Calculated properties

rev-vdW-DF2 gives Ag5Sc (space group P4/mmm) an average DOS within approximately ±0.2 eV of the Fermi level of 0.437 states/eV per atom. DFT (PBEsol) predicts that Ti2RuNiAl2 (space group P-6m2) has an average DOS within approximately ±0.2 eV of the Fermi level of 0.763 states/eV per atom, a G_Hill of 48.78 GPa, an E_VRH of 133.0 GPa, a C11 of 277.7 GPa, a C12 of 142.8 GPa and a C13 of 96.44 GPa. optB88-vdW gives InRu3Mg2 (space group Cmmm) an average DOS within approximately ±0.2 eV of the Fermi level of 1.377 states/eV per atom. MS-B86bl gives InHf2N (space group R3m) an average DOS within approximately ±0.2 eV of the Fermi level of 0.366 states/eV per atom and an average vF of 4.797 10⁵ m/s. AM05 gives Al7Ag (space group C2/m) (lattice fixed to that of CuAl7) an average DOS within approximately ±0.2 eV of the Fermi level of 0.366 states/eV per atom. hybrid DFT (HSE06) gives ZnGaLa (space group C2/m) (lattice fixed to that of LaGaAl) an average DOS within approximately ±0.2 eV of the Fermi level of 0.504 states/eV per atom. optB86b-vdW gives W2IrNi (space group Pmm2) an average DOS within approximately ±0.2 eV of the Fermi level of 0.660 states/eV per atom and an average vF of 4.264 10⁵ m/s. DFT (r2SCAN) predicts that RuLa (space group Pm-3m) has an average DOS within approximately ±0.2 eV of the Fermi level of 0.682 states/eV per atom, a Drude plasma energy ħω_p averaged over directions of 6.290 eV and a mean ρ0 × λ over crystal directions of 8.970 10⁻¹⁶ Ω m². DFT (PBEsol) gives MoCrSi3C5 (space group R3m) an average DOS within approximately ±0.2 eV of the Fermi level of 0.189 states/eV per atom, a spin polarisation near the Fermi level of 25.01 % and a max. atomic spin moment ms of 1.694 μ_B. hybrid DFT (HSE06) predicts that L12 trinickel aluminide ((110)-plane biaxial strain: +3.6%) has an average DOS within approximately ±0.2 eV of the Fermi level of 0.248 states/eV per atom, a spin polarisation near the Fermi level of 17.74 %, a max. atomic spin moment ms of 0.580 μ_B, a strain energy of 30.57 meV/atom and an average in-plane normal stress (+ tensile, − compressive) of 11.35 GPa. In the lab, unstrained Ni3Al (cubic Cu3Au type (L1_2), Pm-3m) shows an ordered moment of 0.075 μB (for Ni, magnetisation). DFT (PBEsol) gives Cu2SnS3 (dicopper tin trisulfide) (space group Imm2) ((001)-plane biaxial strain: +1%) an average DOS within approximately ±0.2 eV of the Fermi level of 0.072 states/eV per atom, a strain energy of 0.995 meV/atom and an average in-plane normal stress (+ tensile, − compressive) of 0.810 GPa. DFT (PBEsol) predicts that SnCu5Sb (space group P4/mmm) has an average DOS within approximately ±0.2 eV of the Fermi level of 0.284 states/eV per atom. DFT (PBEsol) gives SnNi4Zr (space group F-43m) an average DOS within approximately ±0.2 eV of the Fermi level of 0.955 states/eV per atom. vdW-DF3-opt1 gives W2NbHfN4 (space group P3m1) an average DOS within approximately ±0.2 eV of the Fermi level of 0.479 states/eV per atom. hybrid DFT (HSE06) predicts that NiAs-type SnIr (under an applied pressure of 3 GPa) has an average DOS within approximately ±0.2 eV of the Fermi level of 0.283 states/eV per atom and an average vF of 10.71 10⁵ m/s. rVV10+SOC predicts that V2HfS4Se2 (space group P-3m1) has an average DOS within approximately ±0.2 eV of the Fermi level of 0.404 states/eV per atom, a max. atomic spin moment ms of 1.146 μ_B and a largest magnitude of the atomic orbital moment μL of 0.014 μ_B. DFT (PBEsol) predicts that Ti2Si (space group Immm) has an average DOS within approximately ±0.2 eV of the Fermi level of 0.735 states/eV per atom, an average vF of 2.650 10⁵ m/s, a Drude plasma energy ħω_p averaged over directions of 3.301 eV and a mean ρ0 × λ over crystal directions of 16.30 10⁻¹⁶ Ω m². SCAN predicts that InPtCu2 (space group I4/mmm) (lattice fixed to that of Rh2PtIn) has an average DOS within approximately ±0.2 eV of the Fermi level of 0.344 states/eV per atom and an average vF of 10.04 10⁵ m/s. AM05 predicts that Ru2SrBGe2 (space group P4/mmm) has an average DOS within approximately ±0.2 eV of the Fermi level of 0.368 states/eV per atom. AM05+SOC predicts that BaPdTe (space group P-6m2) has an average DOS within approximately ±0.2 eV of the Fermi level of 0.151 states/eV per atom and an average vF of 2.428 10⁵ m/s. DFT (r2SCAN) predicts that Mg2AuN (space group R3m) has an average DOS within approximately ±0.2 eV of the Fermi level of 0.147 states/eV per atom. hybrid DFT (HSE06) gives V2Mn3 (space group I4/mmm) (remark: doubtful: a missing or small moment may come from starting with too little spin, or none) an average DOS within approximately ±0.2 eV of the Fermi level of 0.478 states/eV per atom. HSEsol gives Sr2Cr3As2O2 (space group I-4m2) (-2% biaxial strain in the (001) plane) an average DOS within approximately ±0.2 eV of the Fermi level of 0.262 states/eV per atom, a spin polarisation near the Fermi level of 28.77 %, a max. atomic spin moment ms of 3.532 μ_B, a strain energy of 8.417 meV/atom and an average in-plane normal stress (+ tensile, − compressive) of -3.853 GPa. In the lab, unstrained Sr2Cr3As2O2 (I4/mmm) shows an ordered moment of 3.34 μB (for Cr, neutron powder diffraction). DFT (PBEsol) gives CdHf5 (space group P4/mmm) ([100] axis strained uniaxially by -1%) an average DOS within approximately ±0.2 eV of the Fermi level of 1.139 states/eV per atom, a strain energy of 0.674 meV/atom and a σ (uniaxial, tension positive) of -1.172 GPa. r²SCAN+SOC predicts that Hf6NiGe2 (space group P-62m) (+0.5% uniaxial strain along [0001]) has an average DOS within approximately ±0.2 eV of the Fermi level of 0.824 states/eV per atom, a strain energy of 0.112 meV/atom and a σ (uniaxial, tension positive) of 0.422 GPa. r²SCAN+SOC gives ZnCo2Nb (space group Fm-3m) ((001)-plane biaxial strain: -1.2%) an average DOS within approximately ±0.2 eV of the Fermi level of 0.469 states/eV per atom, a max. atomic spin moment ms of 0.770 μ_B and a largest magnitude of the atomic orbital moment μL of 0.013 μ_B. hybrid DFT (HSE06) predicts that ordered Ni2Ge0.5Si0.5 (space group P4/mmm) has an average DOS within approximately ±0.2 eV of the Fermi level of 0.235 states/eV per atom. BEEF-vdW gives TiNbRuAl5 (space group P4/mmm) an average DOS within approximately ±0.2 eV of the Fermi level of 0.716 states/eV per atom. BLYP predicts that NbHfCN (space group I41md) has an average DOS within approximately ±0.2 eV of the Fermi level of 0.302 states/eV per atom. DFT (PBEsol) gives GaSbAs2 (space group R-3m) (lattice fixed to that of GaAlAs2) an average DOS within approximately ±0.2 eV of the Fermi level of 0.289 states/eV per atom, an average vF of 13.38 10⁵ m/s, a Drude plasma energy ħω_p averaged over directions of 9.130 eV, a bare in-plane plasma frequency ωp,ab of 8.959 eV, a Drude ħω_p (c-axis component) of 9.464 eV and a mean ρ0 × λ over crystal directions of 8.821 10⁻¹⁶ Ω m². WC predicts that NbWC (space group P-3m1) has an average DOS within approximately ±0.2 eV of the Fermi level of 0.392 states/eV per atom. MS2 gives PdMoHf2 (space group Fm-3m) an average DOS within approximately ±0.2 eV of the Fermi level of 0.382 states/eV per atom and an average vF of 4.492 10⁵ m/s.